Ti4SnSb (P-6m2) by DFT (r2SCAN) -> mean atomic volume 18.2 Å3/atom
Ba2Ru3O10 (C2/m) by DFT (r2SCAN) -> mean atomic volume 13.0 Å3/atom
Ti3V2Ge3 (P63/mcm) by DFT (r2SCAN) -> mean atomic volume 15.2 Å3/atom
Mn2FeSbO6 (Pc) by DFT (r2SCAN) -> mean atomic volume 10.8 Å3/atom
GaAsSe (Pnma) by r²SCAN+rVV10 -> mean atomic volume 24.6 Å3/atom
Y6MgSi2Se14 (P3) by DFT (r2SCAN) -> mean atomic volume 24.1 Å3/atom
wolframite-type nickel tungsten oxide by r²SCAN+U -> mean atomic volume 10.7 Å3/atom [measured: volume 10.65 Å³/atom (diffraction)]
high-pressure Ama2 lithium tetrahydridoborate by DFT (r2SCAN) -> mean atomic volume 8.3 Å3/atom
monoclinic magnesium wolframate by r²SCAN+U -> mean atomic volume 10.9 Å3/atom [measured: volume 10.98 Å³/atom (diffraction)]
anti-Ruddlesden-Popper Ba4Sb2O (I4/mmm) by DFT (r2SCAN) -> mean atomic volume 36.5 Å3/atom [measured: volume 33.55 Å³/atom (diffraction)]
YNi4B (P6/mmm) by DFT (r2SCAN) -> mean atomic volume 12.2 Å3/atom
Hf7SiO16 (P1) by DFT (r2SCAN) -> mean atomic volume 11.2 Å3/atom
LiAlTiO4 (P4322) by DFT (r2SCAN) -> mean atomic volume 9.7 Å3/atom
Ti3Mn (Immm) by DFT (r2SCAN) -> mean atomic volume 15.2 Å3/atom
V2SiO5 (Fddd) by r²SCAN+U -> mean atomic volume 11.2 Å3/atom
GeV3O9 (P4/ncc) by r²SCAN+U -> mean atomic volume 14.0 Å3/atom
sodium yttrium bromide (P21/c) by DFT (r2SCAN) -> mean atomic volume 29.6 Å3/atom
SrBiFeTiO6 (Pc) by r²SCAN+U -> mean atomic volume 12.2 Å3/atom
NiNb4S8 (P63/mmc) by r²SCAN+rVV10 -> mean atomic volume 17.6 Å3/atom
hexagonal lanthanum sesquioxide (P-3m1) by SCAN -> mean atomic volume 16.3 Å3/atom [measured: La2O3 (Ia-3): volume 18.62 Å³/atom (diffraction)]
rhodium monosilicide (Pnma) by DFT (r2SCAN) -> mean atomic volume 13.7 Å3/atom [measured: RhSi (P21/c): volume 13.04 Å³/atom (diffraction)]
aluminium arsenite (R-3) by DFT (r2SCAN) -> mean atomic volume 13.1 Å3/atom
MnSn4 (I4/mmm) by r²SCAN+rVV10 -> mean atomic volume 25.1 Å3/atom
tribarium diarsenate (R-3m) by hybrid DFT (HSE06) -> mean atomic volume 15.9 Å3/atom [measured: volume 15.63 Å³/atom (diffraction)]
farringtonite magnesium orthophosphate (P21/c) by DFT (r2SCAN) -> mean atomic volume 12.2 Å3/atom [measured: volume 10.99 Å³/atom (diffraction)]
CaH2 (P42/mnm), no spin by DFT (r2SCAN) -> mean atomic volume 15.7 Å3/atom [measured: CaH2 (Pnma): volume 12.25 Å³/atom (150 K, diffraction)]
FeCo3Ga4 (Im-3m) by OFR2 -> mean atomic volume 11.4 Å3/atom
HfZn3Ga3 (R-3m) by DFT (r2SCAN) -> mean atomic volume 17.7 Å3/atom
orthorhombic CaMoO3 by hybrid DFT (HSE06) -> mean atomic volume 11.8 Å3/atom [measured: volume 11.84 Å³/atom (diffraction)]
HfZr2Sn4Sb2 (C2) by DFT (r2SCAN) -> mean atomic volume 22.6 Å3/atom
LiMgPdSn-type VFeCoAl by DFT (r2SCAN) -> mean atomic volume 11.8 Å3/atom
CuGaSeS (I212121) by DFT (r2SCAN) -> mean atomic volume 20.1 Å3/atom